Hf2TiMnAl3 in P6mm, hexagonal; LDA; density of states N(E) averaged over approximately EF ± 0.4 eV: 0.823 states/eV per atom; maximum site-projected spin moment: 0.012 Bohr magnetons
NbS2 in C2/m, monoclinic; rVV10; density of states N(E) averaged over approximately EF ± 0.4 eV: 0.554 states/eV per atom; highest zone-center phonon frequency of the computed cell: 375.5 1/cm
CeCuAl3 in Fmm2, orthorhombic; PBEsol+SOC; density of states N(E) averaged over approximately EF ± 0.4 eV: 1.931 states/eV per atom; maximum site-projected spin moment: 0.465 Bohr magnetons; largest magnitude of the atomic orbital moment μL: 0.528 Bohr magnetons; vs measured: CeCuAl3 (I4mm): ordered moment 0.28 μB (for Ce, the largest in an amplitude-modulated structure, below 2.7 K, by neutron diffraction, on a single crystal)
Ga4As3N in P-43m, cubic; LAK; density of states N(E) averaged over approximately EF ± 0.4 eV: 0.119 states/eV per atom
TiNb2Al9 in Fmmm, at 2.5 GPa; optPBE-vdW; density of states N(E) averaged over approximately EF ± 0.4 eV: 0.287 states/eV per atom
CoSi2 in I4/mcm, tetragonal; HSE06; density of states N(E) averaged over approximately EF ± 0.4 eV: 0.247 states/eV per atom
Sr2SnGe2 in P2/m; LDA; density of states N(E) averaged over approximately EF ± 0.4 eV: 0.384 states/eV per atom
Nb2WPt in Immm, orthorhombic; r2SCAN; density of states N(E) averaged over approximately EF ± 0.4 eV: 0.971 states/eV per atom; highest zone-center phonon frequency of the computed cell: 227.0 1/cm